## CoCu2Al7 (space group P4/mnc, No. 128)
r2SCAN meta-GGA results
volume: 14.3 Å³/atom

## ErFe2B2 (space group I4/mmm)
DFT (PBEsol) results
volume: 11.5 Å³/atom
measured: volume = 11.60 Å³/atom (diffraction)

## KCu3S2 (space group C2/m, No. 12)
r2SCAN meta-GGA results
volume: 17.8 Å³/atom
measured: volume = 18.23 Å³/atom (diffraction)

## UPS (space group P4/nmm, No. 129)
r2SCAN meta-GGA results
volume: 20.0 Å³/atom
measured: volume = 19.34 Å³/atom (diffraction)

## Th3Ir3PbSn2 (space group Amm2, No. 38)
DFT (PBEsol) results
volume: 22.4 Å³/atom

## Er4Ni2CdSn (space group I4/mcm)
r2SCAN meta-GGA results
volume: 23.1 Å³/atom

## Sr2BiGaO6 (space group I4/m, No. 87)
r2SCAN meta-GGA results
volume: 13.0 Å³/atom

## ZrBeSi (space group P63/mmc, No. 194)
r²SCAN+rVV10 results
volume: 14.5 Å³/atom

## BaInGaTe4 (space group P4/nbm, No. 125)
r²SCAN+rVV10 results
volume: 35.5 Å³/atom

## Th3O4NF (space group P3m1)
HSE06 hybrid DFT results
volume: 14.8 Å³/atom

## CsPb5F11 (space group Cm, No. 8)
r2SCAN meta-GGA results
volume: 19.4 Å³/atom

## ErZrOs2 (space group P4/mmm)
r2SCAN meta-GGA results
volume: 18.2 Å³/atom

## YRhGe (space group Pnma, No. 62)
r2SCAN meta-GGA results
volume: 18.7 Å³/atom

## Pd2As3Se (space group P21, No. 4)
r2SCAN meta-GGA results
volume: 18.8 Å³/atom

## CsAuH2 (space group P4/mmm, No. 123)
r2SCAN meta-GGA results
volume: 23.4 Å³/atom

## TlBi2CuSe4 (space group R3m, No. 160)
r²SCAN+rVV10 results
volume: 26.9 Å³/atom